{"compound": "pyrochlore Lu2V2O7", "system": "P = 3 GPa", "method": "hybrid DFT (HSE06)", "remark": "doubtful", "calculated Eg [eV]": 2.06}
{"compound": "CuInSiO4", "space_group": "Imma", "method": "DFT (r2SCAN)", "calculated minimum direct energy gap [eV]": 0.522}
{"compound": "Sc2Co", "space_group": "I4/mcm", "method": "PET-OMat-S (machine-learned potential)", "E_f [eV per atom]": -0.26, "experiment": "formation enthalpy = -80.2 kJ/mol (give or take 0.02, by direct synthesis calorimetry)"}
{"compound": "Cu3Au-type Pt3Cd", "method": "MACE-MPA-0 (machine-learned potential)", "volume per atom [A^3/atom]": 16.5}
{"compound": "Li2GeF6", "space_group": "P-31m", "method": "optB88-vdW", "volume per atom [A^3/atom]": 10.0, "experiment": "Li2GeF6 (P321): volume = 10.48 Å³/atom (diffraction)"}
{"compound": "NiCu2Pt", "space_group": "P4/mmm", "method": "TM", "remark": "doubtful: it includes the strain energy of another functional's geometry", "E_f [eV per atom]": -0.06}
{"compound": "Sc2InYN4", "space_group": "P2/m", "method": "SG4", "remark": "without LO-TO splitting", "highest phonon wavenumber at q = 0 (without LO–TO splitting) [1/cm]": 608}
{"compound": "Cs4ZnSb2", "space_group": "R-3m", "system": "lattice parameters set to Fr4ZnSb2 values", "method": "hybrid DFT (HSE06)", "calculated Eg [eV]": 1.28}
{"compound": "MnGaO3", "space_group": "P63/mmc", "system": "on the lattice of NiGaO3", "method": "DFT (r2SCAN)", "DOS near EF (about ±0.2 eV) [states/eV per atom]": 0.253, "DOS spin polarization near EF [%]": 100, "largest local magnetic moment (spin contribution) [Bohr magnetons]": 3.678}
{"compound": "ScZnNiIn", "space_group": "F-43m", "method": "MACE-MPA-0 (machine-learned potential)", "vL (polycrystal) [km/s]": 4.649, "S-wave velocity of the polycrystalline material [km/s]": 2.443, "elastic Debye temperature θD [K]": 318.5}
{"compound": "TlSiP", "space_group": "R3m", "method": "DFT (PBEsol)", "B0 [GPa]": 64}
{"compound": "Li3NbO4", "space_group": "I4/mmm", "method": "DFT (PBEsol)", "remark": "without LO-TO splitting", "highest phonon wavenumber at q = 0 (without LO–TO splitting) [1/cm]": 684}
{"compound": "VGa", "space_group": "Cmcm", "system": "ε_biax = -1.5% in the (001) plane", "method": "hybrid DFT (HSE06)", "volume per atom [A^3/atom]": 13.7}
{"compound": "BiInF6", "space_group": "R-3", "method": "DFT (PBEsol)", "B0 [GPa]": 8}
{"compound": "SrCuGe2", "space_group": "R-3m", "method": "MACE-MPA-0 (machine-learned potential)", "volume per atom [A^3/atom]": 21.5}
{"compound": "MgGa2SiO6", "space_group": "R3", "method": "MACE-MPA-0 (machine-learned potential)", "E_f [eV per atom]": -2.41}
{"compound": "BaAg2P2", "space_group": "I4/mmm", "method": "DFT (PBEsol)", "DOS near EF (about ±0.2 eV) [states/eV per atom]": 0.329}
{"compound": "KNaCdS2", "space_group": "I-4m2", "method": "PET-OMAD-S (machine-learned potential)", "volume per atom [A^3/atom]": 25.0}
{"compound": "cubic BN", "system": "uniaxial [001] strain of +1.2%", "method": "optB88-vdW", "volume per atom [A^3/atom]": 6.0, "experiment": "unstrained BN (F-43m): volume = 5.91 Å³/atom (diffraction)"}
{"compound": "TiGeO4", "space_group": "I-4m2", "system": "ε_biax = -2.4% in the (110) plane", "method": "DFT (r2SCAN)", "lattice parameter a [Å]": 3.705, "unit-cell parameter c [Å]": 9.381, "theoretical density [g/cm³]": 4.765, "mean nearest-neighbour (NN) spacing [Å]": 1.879, "smallest first-neighbour distance of titanium [Å]": 1.914, "d_max from Ti to its first coordination shell [Å]": 1.985}
{"compound": "Nb2TiCN2", "space_group": "I4/mmm", "method": "PET-OMat-S (machine-learned potential)", "single-crystal elastic constant C44 [GPa]": 106.3, "Poisson's ratio νH in the Hill approximation": 0.262, "vL (polycrystal) [km/s]": 8.055, "S-wave velocity of the polycrystalline material [km/s]": 4.572, "elastic Debye temperature θD [K]": 682.8}
{"compound": "RaAlInTe4", "space_group": "I222", "system": "uniaxial [100] strain of -2.4%", "method": "DFT (r2SCAN)", "volume per atom [A^3/atom]": 38.5}
{"compound": "TaPt3", "space_group": "Pm-3m", "method": "SevenNet-l3i5 (machine-learned potential)", "vL (polycrystal) [km/s]": 4.208, "S-wave velocity of the polycrystalline material [km/s]": 1.697, "elastic Debye temperature θD [K]": 226.9}
{"compound": "Cd3ZnO4", "space_group": "Cmmm", "method": "DFT (PBEsol)", "volume per atom [A^3/atom]": 12.3}